DFT-PBEsol run on SrZrO3 (P63/mmc) finished: volume = 15 Å³ per atom [experiment: SrZrO3 (Pnma): volume = 13.79 Å³/atom (diffraction)]
PET-OMAD-S (machine-learned potential) run on trigonal LiHfSe2 (No. 164) finished: volume = 19 Å³ per atom
rMS-RPBEl run on tetragonal CaAuZn2Ge (No. 107) finished: volume = 20 Å³ per atom
PET-OMAD-S+D3(BJ) (machine-learned potential) run on CsKLi2Te2 (P4mm) finished: volume = 30 Å³ per atom
DFT-HSE06 run on tetragonal ZnNi2AuN (No. 123) finished: volume = 12 Å³ per atom
DFT-PBEsol run on tetragonal BaPdSi3 (No. 107) finished: volume = 19 Å³ per atom
PET-OMat-S (machine-learned potential) run on tetragonal ZnCd2HgS4 (No. 111) finished: volume = 25 Å³ per atom
DFT-r2SCAN run on orthorhombic AgSbSe3 (No. 63) finished: volume = 25 Å³ per atom
DFT-r2SCAN run on rhombohedral Cs2RbRhF6 (No. 148) finished: volume = 20 Å³ per atom
DFT-PBEsol run on beta-Ga2O3 (No. 12), under biaxial strain of -2% in the (001) plane finished: volume = 10 Å³ per atom [experiment: unstrained Ga2O3 (C2/m): volume = 10.44 Å³/atom (273 K, diffraction)]
rSCAN run on cubic FeAl (No. 221) finished: volume = 12 Å³ per atom [experiment: volume = 12.32 Å³/atom (diffraction)]
PET-OMAD-S (machine-learned potential) run on tetragonal Nb2Co (No. 140), under biaxial strain of -1.5% in the (110) plane finished: volume = 15 Å³ per atom